Calculated properties

* defect chalcopyrite ZnIn₂Se₄, under biaxial strain of -1% in the (001) plane: DFT-PBEsol (remark: without LO-TO splitting) highest-frequency Γ mode without LO–TO splitting 220 cm^-1
* HfW2MoN4 (P-6m2), +1.5% uniaxial strain along [0001]: DFT-PBE density of electronic states g(E) within roughly 0.2 eV on either side of the Fermi level 0.373 states/eV per atom
* cubic ScPb₂TaO₆ (Fm3̄m, no. 225): r2SCAN+rVV10 calculated energy gap 3.01 eV
* CaCdO₂ (P4/mmm, no. 123), under biaxial strain of +2.4% in the (001) plane: DFT (LDA) lowest optical-branch frequency at the BZ center (negative for an imaginary mode) 125.2 cm^-1
* PbGeCO (P3m1, no. 156), at the lattice parameters of PbSnCO: DFT-PBE calculated energy gap 0.30 eV
* Na2MgSn (P63/mmc): PBE+D3(BJ) (remark: doubtful: the cell isn't fully relaxed) atomic volume 27.1 Å³/atom [experiment: volume 27.85 Å³/atom (293 K, diffraction)]
* AlNbTe₂ (P3̄m1, no. 164): DFT-PBE calculated energy gap 0.00 eV
* MoV₄P₅ (R3̄m, no. 166), at p = 8 GPa: DFT-r2SCAN atomic volume 13.5 Å³/atom